Calculated properties

MnNa₂GeO₄ (Pc) by hybrid DFT (HSE06) → electronic permittivity 2.75, refractive index 1.66, birefringence 0.025, reflectance below the gap 0.061, electronic polarisability 9.74 Å³ per formula unit
C16H10CdCl2N10S2 (P-1) by hybrid DFT (HSE06) → electronic permittivity 2.90, refractive index 1.70, birefringence 0.327, reflectance below the gap 0.068, electronic polarisability 47.2 Å³ per formula unit
Gd2Zr2O7 (C2/m) by hybrid DFT (HSE06) → electronic permittivity 3.42, refractive index 1.85, birefringence 0.059, reflectance below the gap 0.089, electronic polarisability 19.7 Å³ per formula unit
CuAsO4 (C2/m) by hybrid DFT (HSE06) → electronic permittivity 5.55, refractive index 2.36, birefringence 1.107, reflectance below the gap 0.163, electronic polarisability 9.03 Å³ per formula unit
Rb₃CoNO₃Cl₄ (Pnma) by r2SCAN+U and HSE06 → electronic permittivity 2.39, ionic permittivity 2.92, refractive index 1.54, birefringence 0.042, reflectance below the gap 0.046, electronic polarisability 22.4 Å³ per formula unit
BaB₄O₇ (Pmn2₁) by DFT (r2SCAN) → electronic permittivity 3.16, ionic permittivity 5.84, refractive index 1.78, birefringence 0.003, reflectance below the gap 0.078, electronic polarisability 10.6 Å³ per formula unit [lab value: BaB4O7 (P21/c): refractive index = 1.594 (powder, at 589 nm, least principal value, grain immersion in white light)]
tetragonal WBaO₄ by hybrid DFT (HSE06) → electronic permittivity 3.16, refractive index 1.78, birefringence 0.001, reflectance below the gap 0.078, electronic polarisability 10.1 Å³ per formula unit [lab value: refractive index = 1.84 (tetragonal, at 1064 nm)]
La₂MnVO₆ (lanthanum manganese vanadium oxide) (P2₁/c) by hybrid DFT (HSE06) → electronic permittivity 5.38, refractive index 2.32, birefringence 0.074, reflectance below the gap 0.158, electronic polarisability 17.7 Å³ per formula unit
Pr4Si3S12 (R3c) by DFT (r2SCAN) → electronic permittivity 6.22, ionic permittivity 16.0, refractive index 2.49, birefringence 0.013, reflectance below the gap 0.183, electronic polarisability 65.4 Å³ per formula unit
YMgInS₄ (yttrium magnesium indium sulfide) (Imma) by DFT (r2SCAN) → electronic permittivity 5.70, ionic permittivity 6.84, refractive index 2.39, birefringence 0.050, reflectance below the gap 0.168, electronic polarisability 23.9 Å³ per formula unit
BaSc₂Se₄O₁₂ (P1̄) by hybrid DFT (HSE06) → electronic permittivity 3.16, refractive index 1.78, birefringence 0.125, reflectance below the gap 0.078, electronic polarisability 30.1 Å³ per formula unit
CdS (cadmium sulfide) (R3m) by r2SCAN and r2SCAN+rVV10 → electronic permittivity 5.44, ionic permittivity 3.37, refractive index 2.33, birefringence 0.005, reflectance below the gap 0.160, electronic polarisability 7.13 Å³ per formula unit [lab value: CdS (P63mc): electronic permittivity = 5.23, size of the birefringence = 0.017 (single crystal, at 1400 nm); CdS (wurtzite, P63mc): refractive index = 2.529]
InGeO₃ (C2/c) by DFT (r2SCAN) (remark: has imaginary modes) → electronic permittivity 4.39, refractive index 2.09, birefringence 0.060, reflectance below the gap 0.125, electronic polarisability 8.74 Å³ per formula unit, highest polar longitudinal frequency 858 cm-1
CaMnSnO4 (Imma) by hybrid DFT (HSE06) → electronic permittivity 3.47, refractive index 1.86, birefringence 0.074, reflectance below the gap 0.091, electronic polarisability 10.3 Å³ per formula unit
Cu₂Na₂Si₄O₁₁ (P1̄) by hybrid DFT (HSE06) → electronic permittivity 2.42, refractive index 1.55, birefringence 0.094, reflectance below the gap 0.047, electronic polarisability 20.1 Å³ per formula unit
Cs₂U₃H₄P₆O₂₀ (C2/m) by hybrid DFT (HSE06) → electronic permittivity 2.73, refractive index 1.65, birefringence 0.081, reflectance below the gap 0.060, electronic polarisability 48.1 Å³ per formula unit
Bi₂Se₃O₉ (P2₁/c) by hybrid DFT (HSE06) → electronic permittivity 3.99, refractive index 2.00, birefringence 0.053, reflectance below the gap 0.111, electronic polarisability 26.0 Å³ per formula unit
Cd₂P₂Se₆ (R3̄) by r2SCAN and r2SCAN+rVV10 → electronic permittivity 7.09, ionic permittivity 4.85, refractive index 2.66, birefringence 0.500, reflectance below the gap 0.206, electronic polarisability 39.7 Å³ per formula unit
BaCaCuO₃ (barium calcium copper oxide) (C2/m) by r2SCAN and HSE06 → electronic permittivity 4.42, ionic permittivity 9.71, refractive index 2.10, birefringence 0.309, reflectance below the gap 0.126, electronic polarisability 11.1 Å³ per formula unit
CrLaGeO₅ (Pbam) by hybrid DFT (HSE06) → electronic permittivity 4.10, refractive index 2.03, birefringence 0.078, reflectance below the gap 0.115, electronic polarisability 11.6 Å³ per formula unit
MoF3 (R-3c) by hybrid DFT (HSE06) → electronic permittivity 2.66, refractive index 1.63, birefringence 0.044, reflectance below the gap 0.058, electronic polarisability 4.83 Å³ per formula unit
EuCrO4 (I41/amd) by PBEsol+U → electronic permittivity 4.08, ionic permittivity 4.34, refractive index 2.02, birefringence 0.166, reflectance below the gap 0.114, electronic polarisability 11.0 Å³ per formula unit
RbVP2S7 (C2) by r2SCAN+rVV10 and HSE06 → electronic permittivity 4.81, ionic permittivity 5.74, refractive index 2.19, birefringence 0.439, reflectance below the gap 0.140, electronic polarisability 35.0 Å³ per formula unit
MgTa₂S₄ (magnesium tantalum sulfide) (Imm2) by DFT (r2SCAN) → electronic permittivity 11.2, ionic permittivity 2.88, refractive index 3.34, birefringence 1.068, reflectance below the gap 0.291, electronic polarisability 23.7 Å³ per formula unit